Computed values

Nb2CuS5O in P1, no. 1 | r²SCAN (remark: doubtful: two programs disagree under PBEsol) | smallest first-neighbour distance of oxygen 1.848 Å
beryllium telluride in P42/mnm, no. 136 | LDA | bulk modulus K 59 GPa [experiment: BeTe (zinc blende (B3), F-43m): bulk modulus 66.8 GPa (powder, 300 K)]
WPtRh in I4mm | PBEsol+DMFT | largest local d moment surviving at long times in the paramagnet 0.067 μ_B | maximum equal-time d-shell moment 1.263 μ_B | m*/m_band 1.058
AgGaGeSe4 in I-4 | SCAN+rVV10 | reciprocal of the direction-averaged inverse hole effective mass 0.311 m0
SiP in R-3m, at 3 GPa | rev-vdW-DF2 | lowest q = 0 optical phonon frequency ν_opt (minus sign if imaginary) 104.3 1/cm
GaIn2Ir3Hf3Mg3 in Imm2, no. 44 | r2SCAN+rVV10 (remark: doubtful) | reciprocal of the direction-averaged inverse hole effective mass 0.562 m0
MoYN3 in Ama2, no. 40, biaxially strained by -0.75% in the (010) plane | PBEsol | static dielectric constant κ 24
chalcopyrite silver indium telluride | r2SCANh | theoretical smallest valence-to-conduction band gap at the same k-point 1.081 eV [experiment: smallest direct gap 1.12 eV (300 K, absorption)]
GaCdAsSe in R3m, no. 160 | r²SCAN | V/N 25 A^3/atom
Sn4HgS5 in R-3m, no. 166 | SCAN+rVV10 | theoretical bandgap 0.0 eV
Mg6SSe2Te3 in Pm, no. 6, biaxially strained by +2.4% in the (100) plane | PBEsol | static dielectric constant κ 8
NaCl-type cadmium selenide, biaxially strained by +2.4% in the (110) plane | PBEsol | V/N 23 A^3/atom [experiment: unstrained CdSe (P63mc): volume 28.05 Å³/atom (diffraction)]
RbCl2F in P4/mmm, no. 123 | B3LYP | theoretical bandgap 4.2 eV
In2Ag2MgSr in P-3m1, no. 164 | HISS | bulk modulus K 46 GPa
Sc3AsS2Se4 in Cm, no. 8, under uniaxial strain of +2.25% in the [010] direction, other dimensions fixed | r2SCAN+D3(BJ) | average nearest-neighbor distance ⟨dNN⟩ 2.544 Å | smallest first-neighbour distance of arsenic 2.413 Å | distance from As to its farthest first-shell neighbor 2.539 Å
FeTiNb in Imma, no. 74 | rMS-RPBEl (remark: doubtful: it relaxed to a cell whose proportions differ from the given one's by over 8%) | average DOS within approximately ±0.2 eV of the Fermi level 0.839 states/eV per atom | spin polarisation near the Fermi level 6.25 % | highest spin magnetic moment among all atomic sites 0.939 μ_B